Simulation summary

[r2SCAN meta-GGA] Pb2SnSSe2 [Imm2]: lattice parameter along the a axis = 4.277 Å, unit-cell parameter b = 6.059 Å, unit-cell parameter c = 12.96 Å, crystallographic density Dx = 7.148 g/cm3, mean nearest-neighbour distance = 2.928 Å, average distance between Se and its 6 nearest neighbours = 3.062 Å
[TPSSh] In4AlGaAs4Sb2 [P1]: mean atomic volume = 28.7 Å^3/atom
[DFT-LDA] SrCuF4 [I4/mcm]: maximum local spin moment = 0.648 μ_B
[r2SCAN meta-GGA] CdZn3Se2Te2 [Cm], ε_biax = +3.6% in the (001) plane: lowest zone-center optical phonon frequency (negative if imaginary) = 42.18 1/cm
[r2SCAN+D3(BJ)-ATM] Li4IClBr2 [I-4]: electron effective mass m* = 0.46 m_e
[PET-MAD-S 1.6 (machine-learned potential)] RbBrCl2 [P6_3/mmc]: formation energy per atom = -1.23 eV atom⁻¹; vs measured: RbBrCl2 (phase not stated): formation enthalpy = -116.2 kcal/mol, or -1.26 eV/atom (298 K)
[QSGW] SrGe2S3 [P-3m1]: calculated VBM–CBM gap = 1.45 eV
[SevenNet-l3i5 (machine-learned potential)] Hf2TiZr6Ag3 [Cmmm]: lowest zone-center optical phonon frequency (negative if imaginary) = 70.04 1/cm
[DFT-LDA] Ti6O [P-31m], +3.6% uniaxial strain along [0001], other dimensions held: average DOS within approximately ±0.2 eV of the Fermi level = 0.820 states/eV per atom, strain energy per atom = 15.95 meV/atom, axial stress under uniaxial loading (tensile positive) = 9.319 GPa
[r2SCAN meta-GGA] Ruddlesden–Popper Sr4Ti3O10, (110) plane strained biaxially by +1.6%, remaining dimensions unchanged: strain energy per atom = 7.530 meV/atom, average in-plane stress (tensile positive) = 5.716 GPa
[DFT-LDA] 1T-PtSe2 [P-3m1], +0.5% uniaxial strain along [11-20] (remark: doubtful: it relaxed to a cell whose proportions differ from the given one's by over 8%): mean atomic volume = 19.3 Å^3/atom; vs measured: unstrained PtSe2 (P-3m1): volume = 20.18 Å³/atom (diffraction)
[Stillinger-Weber (force field)] Zn5S4Te [I-4m2]: mean atomic volume = 21.7 Å^3/atom
[r2SCAN meta-GGA] manganese telluride [Cmc2_1], ε_biax = -1.2% in the (100) plane: net spin moment = 0.00 μ_B/atom
[DFT-LDA] BaHfSbP [Cm] (remark: doubtful: it includes the strain energy of another functional's geometry): formation energy per atom = -0.92 eV atom⁻¹
[GGA-PBEsol] Al4NP3 [Amm2], ε_biax = +0.75% in the (001) plane: maximum first-shell N–neighbour separation r_max = 2.121 Å, out-of-plane strain ε⊥ for the (001) orientation = -0.907 %
[HISS] D019 Fe3Ga [P6_3/mmc] (remark: doubtful): mean atomic volume = 13.3 Å^3/atom; vs measured: Fe3Ga (Pm-3m): volume = 12.67 Å³/atom (diffraction)
[GGA-PBEsol] TiAu2 [I4/mmm]: mean atomic volume = 16.4 Å^3/atom; vs measured: volume = 16.74 Å³/atom (diffraction)
[GW (G0W0@r2SCAN)] InHCl [I4/mmm], at 4 GPa: calculated VBM–CBM gap = 3.78 eV
[r2SCAN meta-GGA] Ti2WSi6 [C222]: average DOS within approximately ±0.2 eV of the Fermi level = 0.260 states/eV per atom
[BLYP] NaClF [I4/mmm]: mean atomic volume = 18.7 Å^3/atom
[GGA-PBEsol] cristobalite-type boron phosphate, at a pressure of 8 GPa: bulk modulus B0 = 86 GPa; vs measured: BPO4 (I-4): bulk modulus = 56 GPa (powder, high-pressure X-ray diffraction)
[r2SCAN meta-GGA] Nb3C2P [P6_3/mmc]: formation energy per atom = -0.80 eV atom⁻¹
[r2SCAN meta-GGA] Mg2Pb2SSe3 [P3m1], on the lattice of Mg2Cd2SSe3: lowest zone-center optical phonon frequency (negative if imaginary) = -39.12 1/cm
[GGA-PBEsol] MgSnPbAs2 [Cm]: crystallographic density Dx = 6.695 g/cm3, mean nearest-neighbour distance = 2.768 Å, average distance between Sn and its 3 nearest neighbours = 2.753 Å, average distance between Pb and its 3 nearest neighbours = 2.851 Å
[r2SCAN meta-GGA] NbVMo2 [F-43m]: average DOS within approximately ±0.2 eV of the Fermi level = 0.731 states/eV per atom, mean Fermi speed = 6.246 10⁵ m/s, direction-averaged Drude plasma frequency = 7.542 eV, orientation-averaged ρλ product = 6.635 10⁻¹⁶ Ω m²
[r2SCAN meta-GGA] NiZnTe [F-43m]: calculated VBM–CBM gap = 0.00 eV
[AK13] CaIn2PbI6 [R3]: harmonic mean of the directional hole effective masses = 1.837 m_e
[mBEEF] ScNaTe2 [R3m]: electron effective mass m* = 0.82 m_e
[GGA-PBEsol] Ga4SiGeS2 [I-4]: aggregate shear-wave velocity VS = 2.900 km s⁻¹, elastic-constant Debye temperature TD = 344.8 K
[PBE0-1/3] CdHg2Te2Se [Cmc2_1]: calculated VBM–CBM gap = 1.60 eV
[DFT-LDA] Hf2TiSnSe8 [C2/m] (remark: doubtful: it includes the strain energy of another functional's geometry): formation energy per atom = -0.98 eV atom⁻¹
[GGA-PBEsol] NbRuMo2 [Imm2]: mean atomic volume = 15.4 Å^3/atom